Calculated properties

rev-vdW-DF2 run on HfZrSnSe₆ (P312, no. 149) finished: formation energy from the elements = -0.96 eV atom⁻¹
PET-OMat-S (machine-learned potential) run on D019 Co₃Mo finished: formation energy from the elements = -0.07 eV atom⁻¹; vs measured: formation enthalpy -21.2 kJ/mol, or -0.05493 eV/atom (298 K, solid-electrolyte emf data)
PET-OMAD-S (machine-learned potential) run on ordered Hg₀.₆Mg₀.₄Te (R3̄m, no. 166) finished: formation energy from the elements = -0.32 eV atom⁻¹
AM05 run on Ti₂Ni₃ (Cmcm, no. 63) (remark: doubtful: it includes the strain energy of another functional's geometry) finished: formation energy from the elements = -0.44 eV atom⁻¹
RPA@r2SCAN run on CaMnF6 (P312) finished: formation energy from the elements = -3.09 eV atom⁻¹
r2SCAN+rVV10 run on VAu₅Ag₂ (I4/mmm, no. 139) finished: formation energy from the elements = -0.06 eV atom⁻¹
optB88-vdW run on Mg₂AuCu₃ (R3̄m, no. 166) finished: formation energy from the elements = -0.25 eV atom⁻¹
hybrid DFT (HSE06) run on Co₂AlSn₂ (P3̄m1, no. 164) finished: formation energy from the elements = 0.02 eV atom⁻¹
SevenNet-0 (machine-learned potential) run on Rh₅Pt (Cmmm, no. 65) finished: formation energy from the elements = -0.01 eV atom⁻¹
DFT-PBEsol run on PdCoNiSi₆ (Imm2, no. 44) finished: formation energy from the elements = -0.46 eV atom⁻¹
DFT (r2SCAN) run on VMoCu₁₄ (Imm2, no. 44) finished: formation energy from the elements = 0.17 eV atom⁻¹
AM05 run on K₂In (P6/mmm, no. 191) finished: formation energy from the elements = 0.04 eV atom⁻¹
DFT-PBEsol run on Ru₃IrGa₄ (R3̄m, no. 166) finished: formation energy from the elements = -0.37 eV atom⁻¹
DFT (LDA) run on KAgMnCl6 (P312) (remark: doubtful: it includes the strain energy of another functional's geometry) finished: formation energy from the elements = -1.12 eV atom⁻¹
DFT (LDA) run on Pd₆BiTe₂ (I4mm, no. 107) (remark: doubtful: it includes the strain energy of another functional's geometry) finished: formation energy from the elements = -0.28 eV atom⁻¹
DFT (LDA) run on MgHg2ZnTe4 (P-4m2) (remark: doubtful: it includes the strain energy of another functional's geometry) finished: formation energy from the elements = -0.35 eV atom⁻¹